First-principles data

We ran DFT (PBEsol) on AgBiBr6Rb2 [Fm-3m] (+1% axial strain in the [111] direction) and found that its energy relative to the unstrained cell is 0.164 meV/atom and its uniaxial stress, positive in tension is 0.166 GPa.
When elemental tantalum [Im-3m] (+3.38% shear deformation between [001] and [110]) is calculated with r2SCAN meta-GGA, the density of states within about 0.2 eV of the Fermi level is 1.300 states/eV per atom, the mean Fermi velocity is 6.028 10⁵ m/s, the energy relative to the unstrained cell is 4.210 meV/atom and the shear stress is 2.315 GPa.
When Bi2FeY6 [P-62m] (with the lattice vectors of Y6FeSb2) is calculated with HSE12, the density of states within about 0.2 eV of the Fermi level is 0.471 states/eV per atom, the spin polarisation near the Fermi level is 60.26 % and the largest spin moment on one atom is 2.968 μB.
We ran r2SCAN meta-GGA on PbZrO3 [R-3c] and found that its mean electron mass is 0.41 electron masses.
When Fe2Ni7Pt3 [C2/m] is calculated with HSE06 hybrid DFT, the net moment is 1.22 μB per atom.
When PbZn5S5Se [P3m1] (on the lattice of HgZn5S5Se) is calculated with DFT (PBEsol), the hole mass (harmonic mean over directions) is 0.617 m_e.
We ran DFT (PBEsol) on CsKPH5 [Cm] and found that its volume is 17.8 Å³ per atom.
When NiO6Sr2Ta [Fm-3m] is calculated with DFT (PBEsol), the volume is 11.9 Å³ per atom.
We ran r²SCAN+D3(BJ) on C16H11BrO [P21/c] (at 1 GPa) (remark: doubtful) and found that its mean electron mass is 7.58 electron masses.
When CsH5O8P2 [P-1] (under biaxial strain of +3% in the (100) plane) is calculated with r2SCAN meta-GGA, the volume is 12.6 Å³ per atom. In experiments on unstrained CsH5O8P2 (P-1), the volume is 12.22 Å³/atom (diffraction).
When ordered Sr0.5Ca0.5Si2O5 [P1] is calculated with r2SCAN meta-GGA, the mean electron mass is 0.44 electron masses.
We ran SCAN on Cs2Sb2TeSe3 [P1] and found that its mean electron mass is 0.63 electron masses.
We ran DFT (PBEsol) on Hg3PbS4 [P-43m] and found that its static permittivity is 17.6.
We ran r2SCAN meta-GGA on CuP3SiSn [Cm] and found that its volume is 20.0 Å³ per atom.
When CuGa2YZn [I4mm] is calculated with r2SCAN meta-GGA, the density of states within about 0.2 eV of the Fermi level is 0.354 states/eV per atom.
When AgGaSe4Zn2 [Amm2] is calculated with r2SCAN meta-GGA, the energy of formation is -0.60 eV per atom.